DFT results

## bcc Fe (Im-3m)
PBEsol results
cell length a: 2.788 angstrom
experiment: a = 2.86 Å (α, bcc, 293 K)

## β-GaS (P63/mmc), sheet, 2 layers
PBE+D3(BJ) results
calculated smallest direct gap: 2.194 eV
experiment: bulk GaS (P63/mmc): smallest direct gap 2.83 eV (single crystal, 298 K, E0 reflection peak at zone centre, possibly excitonic, same for both polarizations)

## (0 1 0) ScCu<sub>2</sub>InO<sub>4</sub> surface (C2/m, No. 12), t<sub>film</sub> = 8.1 Å
PBEsol results
calculated bandgap: 0.8 eV

## (1 0 0) Rh<sub>2</sub>CoNi<sub>2</sub>Al<sub>5</sub> surface (C2/m, No. 12), t<sub>film</sub> = 11.7 Å
PBEsol results
average nearest-neighbor distance: 2.425 angstrom
distance between the top and bottom atomic planes of the slab: 10.39 angstrom
minimum nearest-neighbour distance: 2.314 angstrom

## Zr2Ti2CrN5 (Immm)
r2SCAN results
N(E) within ~0.2 eV of E<sub>F</sub>: 0.339 states/eV per atom
electron spin polarization in an energy window around E<sub>F</sub>: 4.15 %
highest spin moment of any atom: 2.869 Bohr magnetons

## In<sub>4</sub>Al<sub>2</sub>As<sub>3</sub>Sb<sub>3</sub> (P3m1, No. 156), Sn-on-Sb substitution (site 3 of 3), sublattice concentration 1/9
PBEsol results
cell length a: 4.365 angstrom
lattice parameter c: 21.52 angstrom
mean distance between the dopant and its 4 nearest neighbours: 2.672 angstrom
relative change in volume per atom: -0.044 %

## Ga<sub>2</sub>PAs (Pm, No. 6), Ge-on-As substitution (site 1 of 3), sublattice concentration 1/6
PET-MAD-S 1.6+D3(BJ) (machine-learned potential) results
substitution energy E<sub>sub</sub>: 1.3 eV

## Ga2AlPAs2 (I-4m2), (100) surface, 5.9 Å film
HSE06@PBE results
calculated smallest direct gap: 1.327 eV

## (1 0 0) CeRuPO surface (P4/nmm, No. 129), t<sub>film</sub> = 4.0 Å
PBEsol results
calculated bandgap: 0.0 eV
experiment: bulk CeRuPO (P4/nmm): band gap 0 eV (a metal, no gap)

## Ta<sub>3</sub>VSe<sub>8</sub> (C2/m, No. 12), nanosheet, 1-layer slab
r2SCAN results
calculated bandgap: 0.0 eV

## (1 0 0) HfNF surface (Pmn2<sub>1</sub>, No. 31), t<sub>film</sub> = 8.3 Å
HSEsol results
calculated smallest direct gap: 2.949 eV

## (11-20) InPb surface (R-3m, No. 166), t<sub>film</sub> = 7.0 Å
PBE results
N(E) within ~0.2 eV of E<sub>F</sub>: 0.566 states/eV per atom

## NaHg2 (P6/mmm), (10-10) surface, 17.9 Å film
LDA results
remark: doubtful: it includes the strain energy of another functional's geometry
surface energy σ: 0.7 J m⁻²

## WSeS (P3m1, No. 156), Ta-on-W substitution (next to 6 S), sublattice concentration 1/12
LDA results
remark: doubtful: it includes the strain energy of another functional's geometry
substitution energy E<sub>sub</sub>: -0.9 eV

## rutile (TiO<sub>2</sub>)
PBEsol results
static relative permittivity: 418
experiment: static permittivity 100 (rutile, ceramic)

## (1 1 0) TiPtSi surface (F-43m, No. 216), t<sub>film</sub> = 6.3 Å
rev-vdW-DF2 results
workfunction: 4.3 eV